Simulation summary

At the DFT (r2SCAN) level, PbGa2Te4 (#97) shows a volume of 33 Å³ per atom. At the r²SCAN+D4 level, SbAsClF7 (#2) shows a volume of 17 Å³ per atom. At the DFT (r2SCAN) level, alpha-nitrate of potash shows a volume of 16 Å³ per atom. Experimentally, it has a volume of 15.96 Å³/atom (298 K, diffraction). At the DFT (r2SCAN) level, Sc2Ir5Si2B (#127) shows a volume of 14 Å³ per atom. According to DFT (r2SCAN), potassium tetrachlorochromate(II) (K2CrCl4) (#139) has a volume of 27 Å³ per atom. At the DFT (PBE) level, Fe3Co2 (#62) shows a volume of 12 Å³ per atom. According to DFT (PBE), ScAgSn (#46) has a volume of 22 Å³ per atom. As measured, ScAgSn (Ima2) has a volume of 20.96 Å³/atom (293 K, diffraction). At the DFT (PBEsol) level, RbCN (#160) shows a volume of 21 Å³ per atom. At the r²SCAN+D4 level, calcite-type aluminium orthoborate shows a volume of 8 Å³ per atom. When it is measured, the volume is 7.91 Å³/atom (diffraction). At the r²SCANh level, Li7Ge2O6F3 (#162) shows a volume of 8 Å³ per atom. According to DFT (PBE), ErFe2Si2 (#139) (non-spin-polarized) has a volume of 15 Å³ per atom. According to r²SCAN+U, thortveitite-type zinc pyrovanadate has a volume of 12 Å³ per atom. When it is measured, the volume is 12.71 Å³/atom (diffraction). According to r²SCAN+D4, alpha-TiNBr (Pmmn) has a volume of 18 Å³ per atom. As measured, it has a volume of 18.26 Å³/atom (diffraction). According to r²SCAN+rVV10, Cs2Pd3S4 (#69) has a volume of 26 Å³ per atom. In the lab, Cs2Pd3S4 (C2/m) shows a volume of 25.94 Å³/atom (diffraction). According to DFT (PBE), double perovskite Ba2CaIrO6 has a volume of 15 Å³ per atom. In the lab, Ba2CaIrO6 (Fm-3m) shows a volume of 14.63 Å³/atom (298 K, diffraction). At the DFT (r2SCAN) level, CsTiF4 (#123) shows a volume of 18 Å³ per atom. Experiment gives CsTiF4 (P4/nmm) a volume of 16.91 Å³/atom (diffraction).